When L10 AuPd [P4/mmm] is calculated with MACE-MPA-0 (machine-learned potential), the elastic constant C<sub>44</sub> is 71.13 GPa, the Poisson's ratio ν<sub>H</sub> in the Hill approximation is 0.377, the longitudinal acoustic velocity (polycrystalline average) is 3.552 km/s, the aggregate shear-wave velocity V<sub>S</sub> is 1.581 km/s and the Debye characteristic temperature from elastic data is 207.5 K.
When Li2ZrWO6 [R3] is calculated with MACE-MPA-0 (machine-learned potential), the elastic constant C<sub>44</sub> is 79.07 GPa, the Poisson's ratio ν<sub>H</sub> in the Hill approximation is 0.231, the longitudinal acoustic velocity (polycrystalline average) is 6.068 km/s, the aggregate shear-wave velocity V<sub>S</sub> is 3.589 km/s and the Debye characteristic temperature from elastic data is 527.7 K.
We ran PET-OMAD-S (machine-learned potential) on WMo3N4 [P-3m1] and found that its elastic constant C<sub>44</sub> is 210.2 GPa.
When MgCo3O4 [P3m1] is calculated with PET-OMat-S (machine-learned potential), the elastic constant C<sub>44</sub> is 25.25 GPa.
We ran MACE-MPA-0 (machine-learned potential) on RuCoNiAl<sub>3</sub> [P4mm] and found that its elastic constant C<sub>44</sub> is 111.5 GPa, its Poisson's ratio ν<sub>H</sub> in the Hill approximation is 0.263, its longitudinal acoustic velocity (polycrystalline average) is 6.850 km/s, its aggregate shear-wave velocity V<sub>S</sub> is 3.886 km/s and its Debye characteristic temperature from elastic data is 554.8 K.
When BaSrBiCl [P4/mmm] is calculated with PBEsol, the elastic constant C<sub>44</sub> is 9.29 GPa, the Poisson's ratio ν<sub>H</sub> in the Hill approximation is 0.266, the longitudinal acoustic velocity (polycrystalline average) is 3.069 km/s, the aggregate shear-wave velocity V<sub>S</sub> is 1.734 km/s and the Debye characteristic temperature from elastic data is 172.9 K.
We ran PET-OMAD-S (machine-learned potential) on ordered GaP<sub>0.25</sub>As<sub>0.25</sub>Sb<sub>0.5</sub> [R3m] and found that its elastic constant C<sub>44</sub> is 27.36 GPa.
When HfTiC [R3m] is calculated with MACE-MPA-0 (machine-learned potential), the elastic constant C<sub>44</sub> is 37.14 GPa, the Poisson's ratio ν<sub>H</sub> in the Hill approximation is 0.309, the longitudinal acoustic velocity (polycrystalline average) is 5.031 km/s, the aggregate shear-wave velocity V<sub>S</sub> is 2.647 km/s and the Debye characteristic temperature from elastic data is 359.5 K.
When ZrSiC<sub>2</sub> [P3m1] is calculated with PET-OMat-S (machine-learned potential), the elastic constant C<sub>44</sub> is 9.56 GPa and the Poisson's ratio ν<sub>H</sub> in the Hill approximation is 0.379.
When NiAl [R-3m] (started as CuPt type) is calculated with PET-OMAD-S (machine-learned potential), the elastic constant C<sub>44</sub> is 57.11 GPa, the Poisson's ratio ν<sub>H</sub> in the Hill approximation is 0.307, the longitudinal acoustic velocity (polycrystalline average) is 6.124 km/s, the aggregate shear-wave velocity V<sub>S</sub> is 3.233 km/s and the Debye characteristic temperature from elastic data is 467.1 K. Experiment gives NiAl (Pm-3m) a Poisson's ratio of 0.313 (298 K).
When ScLiC<sub>2</sub> [P4/nmm] is calculated with PET-OMat-S (machine-learned potential), the elastic constant C<sub>44</sub> is 66.86 GPa, the Poisson's ratio ν<sub>H</sub> in the Hill approximation is 0.203, the longitudinal acoustic velocity (polycrystalline average) is 8.180 km/s, the aggregate shear-wave velocity V<sub>S</sub> is 4.992 km/s and the Debye characteristic temperature from elastic data is 743.0 K.
When ordered CdSe<sub>0.5</sub>Te<sub>0.5</sub> [P3m1] is calculated with SevenNet-0 (machine-learned potential), the elastic constant C<sub>44</sub> is 9.33 GPa, the Poisson's ratio ν<sub>H</sub> in the Hill approximation is 0.383, the longitudinal acoustic velocity (polycrystalline average) is 2.997 km/s, the aggregate shear-wave velocity V<sub>S</sub> is 1.306 km/s and the Debye characteristic temperature from elastic data is 136.7 K.
When TaAs [I4<sub>1</sub>md] is calculated with PBE, the elastic constant C<sub>44</sub> is 83.15 GPa, the Poisson's ratio ν<sub>H</sub> in the Hill approximation is 0.282, the longitudinal acoustic velocity (polycrystalline average) is 4.957 km/s, the aggregate shear-wave velocity V<sub>S</sub> is 2.729 km/s and the Debye characteristic temperature from elastic data is 347.8 K.
When Mg3Bi2 [P-3m1] (on the lattice of Mg3Sb2) is calculated with PBE (remark: doubtful), the elastic constant C<sub>44</sub> is 21.43 GPa, the Poisson's ratio ν<sub>H</sub> in the Hill approximation is 0.351, the longitudinal acoustic velocity (polycrystalline average) is 3.523 km/s, the aggregate shear-wave velocity V<sub>S</sub> is 1.687 km/s and the Debye characteristic temperature from elastic data is 188.4 K. Measurements on unstrained Mg3Bi2 (P-3m1) find a longitudinal speed of sound of 3.12 km/s (polycrystal, resonant ultrasound spectroscopy), a transverse speed of sound of 1.52 km/s and a Debye temperature of 175 K (single crystal, calorimetric, T^3 term of low-temperature heat capacity).
We ran SevenNet-0 (machine-learned potential) on ZrNi<sub>2</sub>Sb [P6<sub>3</sub>/mmc] and found that its elastic constant C<sub>44</sub> is 41.17 GPa, its Poisson's ratio ν<sub>H</sub> in the Hill approximation is 0.397, its longitudinal acoustic velocity (polycrystalline average) is 4.653 km/s, its aggregate shear-wave velocity V<sub>S</sub> is 1.926 km/s and its Debye characteristic temperature from elastic data is 256.7 K.
We ran PET-OMAD-S (machine-learned potential) on ordered Cd<sub>0.25</sub>Hg<sub>0.75</sub>S<sub>0.75</sub>Te<sub>0.25</sub> [P3m1] and found that its elastic constant C<sub>44</sub> is 11.05 GPa, its Poisson's ratio ν<sub>H</sub> in the Hill approximation is 0.385, its longitudinal acoustic velocity (polycrystalline average) is 3.114 km/s, its aggregate shear-wave velocity V<sub>S</sub> is 1.344 km/s and its Debye characteristic temperature from elastic data is 150.2 K.
When Ir<sub>2</sub>GaSb [P-6m2] is calculated with PET-MAD-S 1.6 (machine-learned potential), the elastic constant C<sub>44</sub> is 102.8 GPa.
When InScO3 [P3m1] is calculated with MACE-MPA-0+D3(BJ) (machine-learned potential), the elastic constant C<sub>44</sub> is 22.72 GPa and the Poisson's ratio ν<sub>H</sub> in the Hill approximation is 0.314.
We ran SevenNet-l3i5 (machine-learned potential) on ZrNbN<sub>2</sub> [P-6] and found that its elastic constant C<sub>44</sub> is 112.0 GPa, its Poisson's ratio ν<sub>H</sub> in the Hill approximation is 0.320, its longitudinal acoustic velocity (polycrystalline average) is 7.500 km/s, its aggregate shear-wave velocity V<sub>S</sub> is 3.860 km/s and its Debye characteristic temperature from elastic data is 555.4 K.
We ran SevenNet-l3i5 (machine-learned potential) on ordered Mg<sub>0.5</sub>Cd<sub>0.25</sub>Zn<sub>0.25</sub>O [P4/mmm] and found that its elastic constant C<sub>44</sub> is 73.10 GPa.
When TiAlN<sub>2</sub> [P-4m2] is calculated with PET-MAD-S 1.6 (machine-learned potential), the elastic constant C<sub>44</sub> is 120.2 GPa, the Poisson's ratio ν<sub>H</sub> in the Hill approximation is 0.286, the longitudinal acoustic velocity (polycrystalline average) is 9.266 km/s, the aggregate shear-wave velocity V<sub>S</sub> is 5.072 km/s and the Debye characteristic temperature from elastic data is 749.2 K.
We ran PET-OMAD-S (machine-learned potential) on MgHg3S2Se2 [P3m1] and found that its elastic constant C<sub>44</sub> is 9.53 GPa, its Poisson's ratio ν<sub>H</sub> in the Hill approximation is 0.393, its longitudinal acoustic velocity (polycrystalline average) is 3.187 km/s, its aggregate shear-wave velocity V<sub>S</sub> is 1.340 km/s and its Debye characteristic temperature from elastic data is 151.6 K.
We ran EAM (force field) on CoAuAl [P3m1] (remark: doubtful: it relaxed to a cell whose proportions differ from the given one's by over 8%) and found that its elastic constant C<sub>44</sub> is 36.13 GPa, its Poisson's ratio ν<sub>H</sub> in the Hill approximation is 0.365, its longitudinal acoustic velocity (polycrystalline average) is 4.315 km/s, its aggregate shear-wave velocity V<sub>S</sub> is 1.992 km/s and its Debye characteristic temperature from elastic data is 270.7 K.
When ordered MgS<sub>0.6</sub>Se<sub>0.4</sub> [R3m] is calculated with PET-MAD-S 1.6 (machine-learned potential), the elastic constant C<sub>44</sub> is 16.11 GPa.
We ran PET-OMat-S (machine-learned potential) on hcp Ti and found that its elastic constant C<sub>44</sub> is 48.23 GPa, its Poisson's ratio ν<sub>H</sub> in the Hill approximation is 0.265, its longitudinal acoustic velocity (polycrystalline average) is 6.400 km/s, its aggregate shear-wave velocity V<sub>S</sub> is 3.622 km/s and its Debye characteristic temperature from elastic data is 463.3 K. Experimentally, it has a C44 of 46.5 GPa (single crystal), a Poisson's ratio of 0.321 (293 K), a longitudinal speed of sound of 6070 m/s (298 K), a transverse speed of sound of 3.165 km/s (polycrystal, 298 K, ultrasonic) and a Debye temperature of 415 K (α, A3).
We ran MACE-MPA-0 (machine-learned potential) on MoSiC<sub>2</sub> [P-4m2] and found that its elastic constant C<sub>44</sub> is 58.04 GPa.
When ordered GaTe<sub>0.25</sub>Se<sub>0.25</sub>S<sub>0.5</sub> [P3m1] is calculated with PET-OMAD-S+D3(BJ) (machine-learned potential), the elastic constant C<sub>44</sub> is 18.53 GPa.
When anti-K2NiF4-type Ca<sub>4</sub>Sb<sub>2</sub>O is calculated with PET-OMAD-S (machine-learned potential), the elastic constant C<sub>44</sub> is 27.95 GPa, the Poisson's ratio ν<sub>H</sub> in the Hill approximation is 0.228, the longitudinal acoustic velocity (polycrystalline average) is 4.892 km/s, the aggregate shear-wave velocity V<sub>S</sub> is 2.905 km/s and the Debye characteristic temperature from elastic data is 328.5 K.
When GdHgAl [P6<sub>3</sub>/mmc] is calculated with MACE-MPA-0 (machine-learned potential), the elastic constant C<sub>44</sub> is 48.21 GPa, the Poisson's ratio ν<sub>H</sub> in the Hill approximation is 0.224, the longitudinal acoustic velocity (polycrystalline average) is 3.609 km/s, the aggregate shear-wave velocity V<sub>S</sub> is 2.153 km/s and the Debye characteristic temperature from elastic data is 249.2 K.
We ran SevenNet-0 (machine-learned potential) on ZnScGaC<sub>2</sub> [P-4m2] and found that its elastic constant C<sub>44</sub> is 59.08 GPa and its Poisson's ratio ν<sub>H</sub> in the Hill approximation is 0.345.
When PdPtNi [P3m1] is calculated with EAM (force field), the elastic constant C<sub>44</sub> is 52.72 GPa, the Poisson's ratio ν<sub>H</sub> in the Hill approximation is 0.369, the longitudinal acoustic velocity (polycrystalline average) is 4.478 km/s, the aggregate shear-wave velocity V<sub>S</sub> is 2.038 km/s and the Debye characteristic temperature from elastic data is 286.8 K.
We ran PET-MAD-S 1.6 (machine-learned potential) on ordered W<sub>0.5</sub>Mo<sub>0.5</sub>N [P6<sub>3</sub>/mmc] and found that its elastic constant C<sub>44</sub> is 163.3 GPa.